Measurements on unstrained GaN (P63mc) find a volume of 11.52 Å³/atom (diffraction). At the optB88-vdW level, zinc-blende GaN (space group F-43m) (+1% (001) biaxial strain) shows a volume per atom of 12.0 Å³ per atom.
According to r2SCAN meta-GGA, PtCoO2 delafossite (-1.5% [11-20] uniaxial strain) has a volume per atom of 10.2 Å³ per atom.
When Pt (Fm-3m) is measured, the volume is 15.09 Å³/atom (diffraction). According to vdW-DF2, fcc Pt has a volume per atom of 17.5 Å³ per atom.
Experiment gives Ti2N (P42/mnm) a volume of 12.37 Å³/atom (diffraction). According to DFT (PBEsol), ε-Ti2N (space group P4_2/mnm) has a volume per atom of 12.0 Å³ per atom.
At the PET-MAD-S 1.6 (machine-learned potential) level, W3MoO12 (space group Pmm2) (+2.25% biaxial strain in the (001) plane) shows a volume per atom of 14.3 Å³ per atom.
At the DFT (PBE) level, In3PAsN (space group Pm) shows a volume per atom of 23.5 Å³ per atom.
Measurements on CuScO2 (P63/mmc) find a volume of 12.77 Å³/atom (100 K, diffraction). At the PBEsol+U level, CuScO2 (space group P4/mmm) shows a volume per atom of 10.1 Å³ per atom.
At the PET-MAD-S 1.6 (machine-learned potential) level, IrCoNiSi6 (space group I4mm) (+3% (001) biaxial strain) shows a volume per atom of 13.9 Å³ per atom.